Calculated properties

As measured, SnZnCu2Se4 (I-42m) has a = 5.692 Å (polycrystal, powder X-ray diffraction). Within revPBE, stannite SnZnCu2Se4 is found to have a unit-cell parameter a of 5.817 angstrom and a c of 11.631 angstrom.
Within B3LYP, rhombohedral KIO3 is found to have a unit-cell parameter a of 6.324 angstrom and a c of 8.425 angstrom.